Compound	Symmetry	Case	Functional	Volume [Å³ per atom]	expt.
RbMn₄AsSe₃	Amm2	-	r2SCAN+rVV10	27.4	-
Ca₃MnO₄	Cmc2₁	-	r2SCAN+rVV10	13.4	-
Te₃Cl₂	P2₁/c	-	r2SCAN+rVV10	30.9	volume 30.26 Å³/atom (diffraction)
BaBiTeS2	P21/c	-	r2SCAN+rVV10	30.5	-
K₂Ba₃Se₃S₃	Pmm2	-	r2SCAN+rVV10	32.6	-
NbTcN	P4/nmm	treated as non-magnetic	DFT-r2SCAN	12.0	-
Mo2TcO8	C2/m	-	HSE06+D3	13.7	-
ErMg₃	Fm3̄m	-	DFT-PBE	24.2	-